Calculated properties

When a (001)-oriented MnSe2O5 surface [C2/c] (10.2 Å thick film) is calculated with HISS, the ionisation energy is 6.96 eV.
We ran r2SCAN on substitutional Cr on the Mn site (Cr_Mn) in Heusler Co2MnGe (dopant: Cr, 12.5%) and found that its density of states within about 0.4 eV of the Fermi energy is 0.375 states/eV per atom, its spin polarisation near the Fermi level is 64.21 %, its total spin moment ms of the cell is 39.1 μB and its largest atomic spin magnetic moment is 3.255 μB.
When substitutional Rh on the Mg site (Rh_Mg) in magnesium monoxide [Fm-3m] (substituted fraction x = 1/27) is calculated with HSE06 (remark: doubtful), the calculated maximum bandgap in the neighbourhood of the Fermi energy is 2.694 eV. In experiments on undoped MgO (magnesia, Fm-3m), the band gap is 7.8 eV.
We ran r2SCAN on a (110)-oriented IrV3 surface [Fm-3m] (6.3 Å thick film) and found that its density of states within about 0.2 eV of the Fermi energy is 1.154 states/eV per atom.
When SrGe2P2 [R-3m] is calculated with r2SCAN+rVV10, the enthalpy of formation is -0.48 eV atom⁻¹.
When a free-standing 2D crystal of Bi2BaO4 [R-3m] (2 layers thick) is calculated with rVV10, the ionisation energy is 4.70 eV.
We ran PET-OMat-S (machine-learned potential) on hexagonal lanthanum tribromide and found that its cell volume per atom is 32.2 Å^3/atom. As measured, LaBr3 (P63/m) has a volume of 30.98 Å³/atom (diffraction).
We ran r2SCAN on the (11-20) surface of MgZnGa [P-6m2] (13.0 Å film) and found that its vacuum work function is 4.30 eV.
We ran MACE-MPA-0 (machine-learned potential) on Rh3Co2Ru3 [Pmm2] and found that its Voigt–Reuss–Hill shear modulus is 138.5 GPa, its Hill Young's modulus EH is 353.7 GPa, its highest Γ-point phonon frequency of the simulation cell is 238.4 cm^-1, its mixing enthalpy with respect to Pmm2 Ru3Rh5 and Pmm2 Ru3Co5 is 22.96 meV per atom, its Hill-averaged Poisson ratio is 0.277 and its isotropic aggregate VP is 6.279 km/s.
We ran WC on a (010)-oriented CoZr2Si2 surface [C2/m] (7.7 Å thick film) and found that its density of states within about 0.2 eV of the Fermi energy is 0.950 states/eV per atom.
When substitutional Sn on the Zr site (Sn_Zr) (site 1 of 2) in NbTi3Zr2N6 [P3m1] (substituted fraction x = 1/8) is calculated with r2SCAN-L, the density of states within about 0.4 eV of the Fermi energy is 0.406 states/eV per atom.
When In3Y3Se2S4 [P1] is calculated with PET-OMat-S (machine-learned potential) (remark: doubtful: the cells may differ in a second way, such as a distortion that only some of them made, so their differences needn't come from the stated change), the cell volume per atom is 27.8 Å^3/atom.
We ran r2SCAN on GaZn2Rh [P4/mmm] and found that its unit-cell parameter a is 3.751 angstrom and its cell parameter along the c axis is 3.901 angstrom.
We ran PBEsol on substitutional Te on the Se site (Te_Se) (site 2 of 4) in wurtz-kesterite SnZnLi2Se4 (substituted fraction x = 1/16) and found that its substitutional energy is 0.61 eV.
When a (010)-oriented In2RbCsO2 surface [Cm] (7.1 Å thick film) is calculated with LDA (remark: doubtful: the cells may differ in a second way, such as a distortion that only some of them made, so their differences needn't come from the stated change), the calculated electronic band gap is 1.12 eV.
We ran MACE-MPA-0 (machine-learned potential) on a neutral vacant Ni site (Va_Ni) (next to 6 Fe and 6 Ni) in Ni4PtFe3 [R-3m] (32-atom simulation cell, with respect to the elemental phases) and found that its E_f is 1.66 eV.
When a neutral Rh-on-Ti antisite defect (Rh_Ti) in Rh4TiMg3 [R-3m] (32-atom simulation cell, with respect to the elemental phases) is calculated with r2SCAN+rVV10 (remark: doubtful: it includes the strain energy of another functional's geometry), the E_f is 3.20 eV.
We ran LDA on SrCF [C2/m] and found that its effective mass of electrons is 0.79 m₀.
When substitutional Sb on the Al site (Sb_Al) in D03 AlCu3 (substituted fraction x = 1/8) is calculated with r2SCAN, the substitutional energy is 1.62 eV.
When a (010)-oriented Cd3O2S surface [Cc] (5.7 Å thick film) is calculated with r2SCAN, the calculated electronic band gap is 1.71 eV.
We ran HISS on BaRa3F8 [Pm-3m] and found that its calculated electronic band gap is 8.99 eV.
We ran SCAN+rVV10 on a neutral H interstitial (H_i) in AgNa2P [Cmcm] (32-atom simulation cell, with respect to the elemental phases) (remark: doubtful: it includes the strain energy of another functional's geometry) and found that its E_f is 0.84 eV.
We ran PBEsol on the (001) surface of NaCuF3 [Pnma] (5.4 Å film) and found that its surface energy σ is 0.34 J m⁻².
We ran HSE06+D3 on ZrMoWO8 [P3m1] and found that its cell volume per atom is 16.7 Å^3/atom.